Crystal  Symmetry  System  Method  Remark  Result  experiment
scandium aluminate  C2/c, monoclinic  -  PW91  -  computed minimum direct energy gap 4.002 eV  -
MgZn3S4  P3m1, trigonal  -1.2% uniaxial strain along [0001]  AM05  -  computed minimum direct energy gap 2.350 eV  Zn0.75Mg0.25S (alloy, P63mc): band gap = 3.95 eV (film, 300 K, optical transmission)
Mg3N2O8  P2_1/c, monoclinic  -1% uniaxial strain along [001]  PET-OMAD-S (machine-learned potential)  -  strain energy 0.336 meV per atom; stress along the uniaxial loading direction (positive for tension) -1.052 GPa  -
wurtzite aluminum arsenide  P6_3mc, hexagonal  -  RPBE  -  V/N 24.0 A^3/atom  AlAs (F-43m): volume = 22.67 Å³/atom (diffraction)
Fe3AlSi  Pm-3m, cubic  -  DFT-PBEsol  without LO-TO splitting  highest Γ-point phonon frequency 643 1/cm  -
α-titanium  P6_3/mmc, hexagonal  -  DFT-r2SCAN  -  D(E) averaged from about 0.2 eV below to about 0.2 eV above E_F 0.876 states/eV per atom  -
Mn2Co3Ni3  Pmm2, orthorhombic  -  PET-OMat-S (machine-learned potential)  -  Hill shear modulus 81.52 GPa; polycrystalline Young's modulus (Hill) 200.9 GPa; Hill-averaged Poisson ratio 0.232; longitudinal sound velocity v_l (polycrystalline) 5.205 km/s; aggregate shear-wave velocity V_S 3.074 km/s; elastic Debye temperature θ_D 454.1 K  -
low quartz (silica)  -  -2.4% biaxial strain in the (0001) plane  DFT-r2SCAN  -  V/N 12.1 A^3/atom  unstrained SiO2 (P3221): volume = 12.58 Å³/atom (298 K, diffraction)
Rb2Y2S3O  Pm, monoclinic  -  MACE-MPA-0 (machine-learned potential)  -  E_f -2.05 eV per atom  -
zinc-blende SiGe  F-43m  -  DFT-r2SCAN  -  V/N 21.3 A^3/atom  -
In4Ga2P3As3  Cm, monoclinic  -1.5% biaxial strain in the (001) plane, other dimensions held  HSE06@PBE  -  computed E_g 1.13 eV  -
Li2NiH4  I4/mmm, tetragonal  on the lattice of Li2PdH4  DFT-PBE  -  bulk elastic modulus 17 GPa  -
HfZr2S3Se3  P3m1  -  GW (G0W0 from PBE)  -  computed E_g 1.35 eV  -
Sn3Se2Te  I4/mmm, tetragonal  -  DFT-PBEsol  -  V/N 28.0 A^3/atom  -
Pb2ZrTiO6  Amm2  -  DFT-r2SCAN  doubtful  harmonic average of the effective mass of holes over crystal directions 0.622 mₑ  -
beta-silicon nitride  -  at 1.5 GPa  PET-OMAD-S (machine-learned potential)  -  ΔH relative to P31c 2.510 meV per atom  -